{"compound": "ferroelectric LiNbO₃", "space_group": "R3c", "method": "DFT (r2SCAN)", "volume per atom [Å³ per atom]": 10.6, "lab value": "volume = 10.62 Å³/atom (diffraction)"}
{"compound": "rhombohedral Ag₂BiNbO₆", "space_group": "R3", "method": "DFT-PBE", "volume per atom [Å³ per atom]": 14.4}
{"compound": "monoclinic YCI", "space_group": "C2/m", "method": "PBE+D3(BJ)", "volume per atom [Å³ per atom]": 23.8, "lab value": "volume = 24.03 Å³/atom (diffraction)"}
{"compound": "rock-salt PbTe", "space_group": "Fm-3m", "method": "DFT (r2SCAN)", "volume per atom [Å³ per atom]": 34.9, "lab value": "volume = 33.61 Å³/atom (298 K, diffraction)"}